Calculated properties

- LuYInSbO7 in Imma: DFT-r2SCAN mean atomic volume 12.7 A^3/atom
- orthorhombic O₅Se₂Zn in Pbcn: r²SCAN+D4 mean atomic volume 13.3 A^3/atom
- orthorhombic BaO₂₄Sn₃Sr₄Ti₈ in Pmmm: DFT-r2SCAN mean atomic volume 12.1 A^3/atom
- tetragonal BiCs₂In in I4₁cd: r²SCAN+rVV10 mean atomic volume 46.4 A^3/atom
- hexagonal HfTi₂ in P6/mmm: DFT-r2SCAN mean atomic volume 19.1 A^3/atom
- orthorhombic B₃Cu₂Ti₂ in Cmcm: DFT-r2SCAN mean atomic volume 10.0 A^3/atom
- rhombohedral Cu₂Se₅Zn₃ in R3m: DFT-r2SCAN mean atomic volume 21.6 A^3/atom
- monoclinic AlI₃La₂ in P2₁/c: DFT-r2SCAN mean atomic volume 37.2 A^3/atom
- tetragonal Cs₃CuI₂Te₂Zn in I4̄m2: DFT-r2SCAN mean atomic volume 37.9 A^3/atom
- tetragonal BiPt₂SbSc₂ in P4̄m2: DFT-HSE06 mean atomic volume 21.9 A^3/atom
- CsGaP in P42/mcm: HSEsol mean atomic volume 46.1 A^3/atom
- trigonal CNb₂S₂ in P3m1: HSE06+D3 mean atomic volume 14.8 A^3/atom; vs expt.: CNb2S2 (P-3m1): volume = 15.82 Å³/atom (diffraction)
- orthorhombic HgZn₃ in Pnma: DFT-r2SCAN mean atomic volume 17.3 A^3/atom
- BaSnGeAs2 in P42mc: DFT-HSE06 mean atomic volume 29.3 A^3/atom
- NaInSeS in P3m1: r²SCAN+rVV10 mean atomic volume 22.3 A^3/atom
- orthorhombic Ir₂LaO₆Pt in Cmmm: DFT-r2SCAN mean atomic volume 12.5 A^3/atom
- trirutile-type Al₂O₆Te: DFT-HSE06 mean atomic volume 9.6 A^3/atom
- trigonal NiO in P3̄m1: r²SCAN+U mean atomic volume 10.1 A^3/atom; vs expt.: NiO (Fm-3m): volume = 9.11 Å³/atom (diffraction)
- Ti2Nb2Te in P4/nmm: r²SCAN+rVV10 mean atomic volume 19.7 A^3/atom
- orthorhombic Ca₂PtSi in Cmcm: DFT-HSE06 mean atomic volume 22.1 A^3/atom
- tetragonal Ba₂Cd₂O₁₂TlV₃ in I4₁/acd: DFT-r2SCAN mean atomic volume 15.3 A^3/atom
- tetragonal Ge₄NdO₁₂Sr₃ in P4/mmm: r²SCAN+rVV10 mean atomic volume 11.3 A^3/atom
- tetragonal KO₂Ti in I4̄2d: r²SCAN+U mean atomic volume 15.8 A^3/atom
- Al2O3 in R3m: DFT-HSE06 mean atomic volume 9.0 A^3/atom; vs expt.: Al2O3 (R-3c): volume = 8.47 Å³/atom (diffraction)